{"compound": "Rb2NiO2", "space_group": "I4/mmm", "measured": "volume 22.82 Å³/atom (diffraction)", "method": "MACE-MPA-0 (machine-learned potential)", "atomic volume [Å³/atom]": 23.7}
{"compound": "ordered Cd0.5Zn0.5Se", "space_group": "No. 156", "system": "(0001)-plane biaxial strain: +1%, cell clamped out of plane", "method": "DFT (PBEsol)", "softest optical mode frequency at q = 0 (negative if unstable) [cm^-1]": 41.23}
{"compound": "CoNiSn2", "space_group": "Pnnm", "method": "r2SCAN+rVV10", "density of states within about 0.2 eV of the Fermi energy [states/eV per atom]": 0.535}
{"compound": "norsethite BaMgC2O6", "space_group": "No. 166", "system": "biaxial ε∥ = +0.75%, (10-10) plane", "method": "DFT (PBE)", "electron effective mass m* [mₑ]": 0.96}
{"compound": "lead zirconium hafnium oxide (Pb2ZrHfO6)", "space_group": "No. 123", "system": "pressurized to 9 GPa", "method": "LAK", "theoretical bandgap [eV]": 3.12}
{"compound": "MgLa2TiO6", "space_group": "P21/c", "system": "+3% uniaxial strain along [100], other dimensions held", "method": "hybrid DFT (HSE06)", "theoretical bandgap [eV]": 4.68}
{"compound": "scandia (Sc2O3)", "space_group": "No. 12", "system": "pressurized to 4 GPa", "measured": "Sc2O3 (Ia-3) at ambient pressure: band gap 6.0 eV (approximate)", "method": "LAK", "theoretical minimum direct band gap [eV]": 4.657}
{"compound": "hexagonal mercury(II) oxide", "measured": "formation enthalpy -21.4 kcal/mol (hexagonal, 298 K)", "method": "SevenNet-l3i5 (machine-learned potential)", "remark": "doubtful: it includes the strain energy of another functional's geometry", "ΔHf [eV atom⁻¹]": -0.26}
{"compound": "Ag4Bi intermetallic", "space_group": "No. 68", "system": "pressurized to 1 GPa", "method": "DFT (PBEsol)", "density of states within about 0.2 eV of the Fermi energy [states/eV per atom]": 0.317}
{"compound": "NaSbS3", "space_group": "No. 161", "method": "DFT (PBEsol)", "lattice parameter a [Å]": 6.761, "lattice parameter c [Å]": 17.06, "ρ_calc [g/cm^3]": 3.554, "average nearest-neighbor distance ⟨dNN⟩ [Å]": 2.515}
{"compound": "iron lead germanide (Fe21Pb2Ge6)", "space_group": "No. 225", "method": "DFT (PBE)", "maximum site-projected spin moment [μ_B]": 3.020}
{"compound": "BiSbSe3", "system": "sheet", "method": "MACE-MPA-0 (machine-learned potential)", "softest optical mode frequency at q = 0 (negative if unstable) [cm^-1]": 44.27}
{"compound": "barium lead zirconium oxide (BaPbZr2O6)", "space_group": "No. 25", "system": "uniaxial [001] strain of -0.5%", "method": "DFT (PBEsol)", "lattice parameter a [Å]": 4.153, "lattice parameter b [Å]": 5.892, "lattice parameter c [Å]": 5.901, "ρ_calc [g/cm^3]": 7.164, "average nearest-neighbor distance ⟨dNN⟩ [Å]": 2.161, "shortest Zr–neighbor distance in the first coordination shell [Å]": 2.003}
{"compound": "NbPtSe2Te2", "space_group": "No. 6", "method": "r2SCAN+D3(BJ)", "remark": "doubtful: it includes the strain energy of another functional's geometry", "ΔHf [eV atom⁻¹]": -0.46}
{"compound": "Ti2Ta2NbCo5 intermetallic", "space_group": "No. 123", "system": "biaxial ε∥ = -3%, (110) plane", "method": "vdW-DF", "density of states within about 0.2 eV of the Fermi energy [states/eV per atom]": 1.342, "mean in-plane normal stress in the tension-positive convention [GPa]": -6.063}
{"compound": "TaTi2C2Si", "space_group": "No. 156", "method": "DFT-LDA", "remark": "doubtful: it includes the strain energy of another functional's geometry", "ΔHf [eV atom⁻¹]": -0.89}